First-principles data

* fluorite CdF2 (space group Fm-3m), on the lattice of CaF2: HSE06 theoretical lowest direct bandgap 5.297 eV; vs expt.: unstrained CdF2 (Fm-3m): smallest direct gap = 8.4 eV
* BCT-ZnO: GW (G0W0 from PBE) theoretical lowest direct bandgap 1.750 eV; vs expt.: ZnO (wurtzite, P63mc): band gap = 3.35 eV (300 K, direct)
* Sr2CeWS6 (space group P4/mmm): LDA (VWN) (remark: doubtful) net magnetization 0.0 Bohr magnetons per atom
* RbYOTe (space group Pmm2), -0.75% biaxial strain in the (001) plane: PET-OMat-S+D3(BJ) (machine-learned potential) strain energy per atom 0.567 meV per atom, average of the two in-plane principal stresses (tension taken as positive) -0.386 GPa
* LiMgPdHg (space group F-43m): PBEsol (remark: doubtful) lowest optical phonon frequency at Γ (imaginary shown as negative) 123.0 cm^-1
* VSnSe<sub>4</sub> (space group P-3m1), +1.5% uniaxial strain along [11-20]: LDA density of states within about 0.2 eV of the Fermi energy 0.472 states/eV per atom, spin polarisation near the Fermi level 65.48 %, maximum local spin moment 1.198 μ_B
* Cs<sub>3</sub>TaO<sub>8</sub> (space group I-42m): PBE theoretical lowest direct bandgap 3.332 eV
* SrIn<sub>2</sub>P<sub>2</sub> (space group P6<sub>3</sub>/mmc), +3% uniaxial strain along [0001]: PBEsol electron effective mass 0.06 m_e
* HfSn<sub>2</sub>S<sub>5</sub>Se, sheet, -0.75% biaxial strain in its plane: r2SCAN (remark: doubtful) conduction band minimum below the vacuum level 5.5 eV
* BiSbTe<sub>3</sub>, sheet: rSCAN theoretical lowest direct bandgap 1.139 eV
* TiMo<sub>5</sub>N<sub>6</sub> (space group C2/m): PBEsol mean bond length between the Ti site and its 6 nearest neighbours 2.117 Å
* cubic CaVO3 (space group Pm-3m), at 6 GPa: PBE density of states within about 0.2 eV of the Fermi energy 0.309 states/eV per atom, spin polarisation near the Fermi level 14.27 %
* O3-type NaCrO<sub>2</sub>: PBEsol (remark: not the ground state) density ρ 4.375 g/cc, nearest-neighbor distance averaged over all atoms 2.093 Å, lattice constant a 2.986 Å, c lattice constant 15.78 Å, mean bond length between the Cr site and its 6 nearest neighbours 2.007 Å; vs expt.: a = 2.96, c = 15.94 Å (O3)
* wurtzite InAs: PBE+D3(BJ) bulk elastic modulus 54 GPa; vs expt.: InAs (F-43m): bulk modulus = 61 GPa
* ordered Mg<sub>0.5</sub>Zn<sub>0.5</sub>O (space group P-4m2), +0.75% biaxial strain in the (001) plane: PBE lattice constant a 3.309 Å, c lattice constant 4.497 Å, density ρ 4.104 g/cc, nearest-neighbor distance averaged over all atoms 1.994 Å, minimum first-shell distance around Mg 1.988 Å, distance from Mg to its farthest first-shell neighbor 1.988 Å
* CdHg2Te3 (space group C2), +0.75% uniaxial strain along [100]: PBEsol lattice constant a 7.850 Å, lattice parameter b 4.527 Å, c lattice constant 10.19 Å, density ρ 8.228 g/cc, nearest-neighbor distance averaged over all atoms 2.747 Å, minimum first-shell distance around Cd 2.802 Å